* K$_3$InF$_6$ (P2$_1$/c, no. 14): r²SCAN ρ$_{calc}$ 3.26 g cm⁻³, signed distance to the hull of all other phases (positive above) -39 meV/atom, cohesive energy 4.02 eV/atom
* (NH$_4$)$_2$ReI$_6$ (Fm$\bar{3}$m, no. 225): r²SCAN+rVV10 atomic volume 21 A^3/atom [measured: (NH4)2ReI6 (P4/mnc): volume 20.53 Å³/atom (diffraction)]
* KRh3PbS2 (R-3m): r²SCAN ρ$_{calc}$ 6.45 g cm⁻³, signed distance to the hull of all other phases (positive above) 139 meV/atom, cohesive energy 4.15 eV/atom, D(E$_F$) 0.62 per eV per atom
* Na$_2$LiSn (P6$_3$/mmc, no. 194): r²SCAN computed band gap E$_g$ 0.0 eV
* AlPS$_4$ (I$\bar{4}$, no. 82): r²SCAN+rVV10 atomic volume 22 A^3/atom [measured: AlPS4 (P222): volume 23.99 Å³/atom (diffraction)]
* KSb(AsO$_4$)$_2$ (P$\bar{3}$m1, no. 164): PBE formation energy from the elements -1.3 eV/atom
* K$_2$Te$_5$ (C2/m, no. 12): HSE06 computed band gap E$_g$ 0.6 eV
* Rb$_2$MgBe$_2$S$_4$ (C222, no. 21): PBE atomic volume 23 A^3/atom